Computed values

MS1 gives Lu3IrO (R-3c, #167) a density of states within about 0.2 eV of the Fermi level of 0.842 states/eV per atom.
HSE06+D3 gives C2H8NO2P (P21/c) a lattice constant a of 5.845 Å, a lattice constant b of 6.144 Å, a lattice constant c of 13.07 Å, a density of 1.564 g/cm³, a mean distance to the nearest neighbour of 1.167 Å and a β of the conventional cell of 99.32 °.
MACE-MPA-0 (machine-learned potential) gives Co3Ir3Al5Ge (Cmm2, #35) (remark: without LO-TO splitting) a highest zone-center phonon frequency of 380 cm-1.
WC predicts that L12 Ni3Fe (Pm-3m) has a density of states within about 0.2 eV of the Fermi level of 0.756 states/eV per atom, a mean Fermi velocity of 2.933 10⁵ m/s, a spin polarisation near the Fermi level of -58.08 % and a largest spin moment on one atom of 2.874 μB. Experiment gives it an ordered moment of 2.97 μB (for Fe, neutron diffraction).
DFT (PBEsol) predicts that SrCu2O3 (Cmmm, #65) (+1.5% [001] uniaxial strain) has a density of states within about 0.2 eV of the Fermi level of 0.312 states/eV per atom, an energy relative to the unstrained cell of 0.665 meV/atom and a uniaxial stress, positive in tension of 1.438 GPa.
Hartree-Fock predicts that Cs2PbF2Br4 (I4/mmm) has a calculated band gap of 8.38 eV.
DFT (PBEsol) predicts that FePd3Ag (Cmcm, #63) has a longitudinal speed of sound in a polycrystal of 4.872 km/s, a transverse speed of sound in a polycrystal of 2.361 km/s and an elastic Debye temperature of 324.1 K.
HSE06+D3 predicts that magnesium indium selenide (MgIn2Se4) (P-42m, #111) has a calculated band gap of 2.10 eV.